{"compound": "tetragonal Cu1 Ir1 Ni1", "space_group": "No. 107", "method": "PBEsol+DMFT", "maximum long-time d-shell magnetic moment in the paramagnetic phase [μ_B]": 0.169, "instantaneous d-shell moment (maximum over sites) [μ_B]": 1.046, "ratio of the quasiparticle effective mass to the band mass": 1.286}
{"compound": "orthorhombic ordered K0.5Rb1.5PdH2", "space_group": "No. 38", "system": "uniaxially strained by -2.4% along [010], zero transverse strain", "method": "MACE-MPA-0 (machine-learned potential)", "lowest zone-center optical phonon frequency (negative if imaginary) [1/cm]": 44.29}
{"compound": "orthorhombic ordered Hf0.5Zr0.5Ni2B2", "space_group": "No. 65", "system": "+2.4% shear, axes [001] and [010]", "method": "PBEsol", "DOS near EF (about ±0.2 eV) [states/eV per atom]": 0.537, "energy difference ΔE with respect to the unstrained lattice [meV atom⁻¹]": 3.135, "shear stress [GPa]": 4.221}
{"compound": "CsC4N3", "space_group": "P-1", "method": "mTASK", "electron effective mass [m₀]": 6.17}
{"compound": "tetragonal Ca1 Ga2 Pd1 Sn1", "space_group": "No. 107", "method": "RPA@r²SCAN", "remark": "doubtful: it includes the strain energy of another functional's geometry", "formation energy [eV atom⁻¹]": -0.57}
{"compound": "hexagonal N1 Ti1", "space_group": "No. 194", "experiment": "N1 Ti1 (B1, Fm-3m): Debye temperature = 636 K (calorimetric, computed per mole of metal atoms only, low-temperature specific heat); N1 Ti1 (Fm-3m): longitudinal speed of sound = 9.4 km/s (Brillouin scattering), transverse speed of sound = 5.72 km/s (Brillouin scattering)", "method": "PBEsol", "longitudinal wave velocity of the polycrystalline aggregate [km s⁻¹]": 8.955, "transverse wave speed cT in a polycrystalline solid [km s⁻¹]": 4.658, "Debye temperature ΘD from the average sound velocity [K]": 699.0}
{"compound": "trigonal Ba1 S6 Ta2", "space_group": "No. 162", "method": "LDA", "remark": "without LO-TO splitting", "top zone-centre optical mode [1/cm]": 401}
{"compound": "trigonal Pt1 S6 Zr2", "space_group": "No. 164", "system": "under uniaxial strain of +1% in the [1-100] direction", "method": "HSE06+D3", "theoretical direct band gap [eV]": 1.992, "energy difference ΔE with respect to the unstrained lattice [meV atom⁻¹]": 0.948, "stress along the uniaxial loading direction (positive for tension) [GPa]": 1.485}
{"compound": "hexagonal Cl2 I1 Rb1", "space_group": "No. 194", "method": "r²SCAN+SOC", "cell volume per atom [Å^3/atom]": 47.1}
{"compound": "cubic Co1 Fe1 Ga1 V1", "space_group": "No. 216", "method": "PBEsol", "formation energy [eV atom⁻¹]": -0.33}
{"compound": "2H-Au", "system": "uniaxially strained by +1% along [11-20], zero transverse strain", "experiment": "unstrained Au (phase not stated): band gap = 0 eV (a metal, no gap)", "method": "HSE06", "theoretical band-gap energy [eV]": 0.00}
{"compound": "Ta2C", "space_group": "P-31m", "experiment": "Ta2C (P-3m1): volume = 13.77 Å³/atom (293 K, diffraction)", "method": "PET-OMat-S (machine-learned potential)", "cell volume per atom [Å^3/atom]": 14.0}
{"compound": "monoclinic Ag2 La2 N3 O1", "space_group": "No. 6", "method": "PBEsol", "remark": "without LO-TO splitting", "top zone-centre optical mode [1/cm]": 510}
{"compound": "orthorhombic ordered KNa0.5Li0.5Te0.25Se0.75", "space_group": "No. 42", "method": "r2SCAN", "crystal density [g/cm^3]": 2.835, "mean nearest-neighbour distance [Å]": 3.001, "lattice parameter a [Å]": 9.442, "unit-cell edge length b [Å]": 9.476, "c lattice constant [Å]": 15.21, "average distance from Te to its 4 nearest neighbors [Å]": 2.960}
{"compound": "tetragonal ordered Sn0.875Ge0.125", "space_group": "No. 121", "method": "LDA", "cell volume per atom [Å^3/atom]": 25.1}
{"compound": "monoclinic C2 Ta1 Ti2", "space_group": "No. 15", "method": "r2SCAN", "formation energy [eV atom⁻¹]": -0.86}